Crystal & Space group & Case & Theory & Remark & Computed E_g [eV] & measured \\
\hline
Al2YLaO6 & #156 & - & WC & - & 2.70 & - \\
Ag2BaAs2 & #139 & - & PBEsol+SOC & - & 0.00 & - \\
ordered W0.5Mo0.5Se2 & #187 & - & DFT-LDA & - & 0.84 & W0.5Mo0.5Se2 (monolayer, P63/mmc): optical gap = 1.65 eV (monolayer, 12 K, photoluminescence) \\
PbCdS2 & P3m1 & - & HSE06 hybrid DFT & - & 1.91 & - \\
gamma-In2S3 & #164 & +2% biaxial strain in the (0001) plane & GW (G₀W₀@LDA) & - & 1.10 & In2S3 (γ, P-3m1): optical gap = 1.44 eV (300 K, Sb-doped, absorption) \\
ordered Ga0.5Al0.5N & #156 & +1% biaxial strain in the (0001) plane & GW (G₀W₀@PBE) & - & 4.07 & - \\
Sn5Ge7Si4 & P3m1 & - & HSE06 hybrid DFT & doubtful: the step to a band edge, which was taken from another method's bands, may not hold here & 0.00 & - \\
Bi2PbSe4 & - & two-dimensional crystal & HSE06+D3(BJ) & - & 1.31 & - \\
CuLi2N & #156 & +1.5% uniaxial strain along [11-20] & GGA-PBE & - & 0.00 & - \\
ordered WTe1.75S0.25 & #8 & - & GGA-PBE & - & 0.67 & - \\
TlLiBr2 & #123 & - & WC & - & 1.75 & - \\
WTa2C3 & #71 & - & RPBE & - & 0.00 & - \\
HfZrSi2O8 & Pmm2 & at 7.5 GPa & GGA-PBE & - & 2.52 & - \\
alpha-PbO2-type SnO2 & - & -2.25% uniaxial strain along [100] & r2SCAN meta-GGA & - & 2.09 & SnO2 (Pbcn): band gap = 3.74 eV (film, optical transmission) \\
AlGaIn2O6 & #8 & - & rSCAN & - & 2.48 & - \\
GeBiSbTe4 & I-4m2 & at 1 GPa & GGA-PBE & - & 0.00 & GeBiSbTe4 (trigonal, R-3m) at ambient pressure: band gap = 0.2 eV \\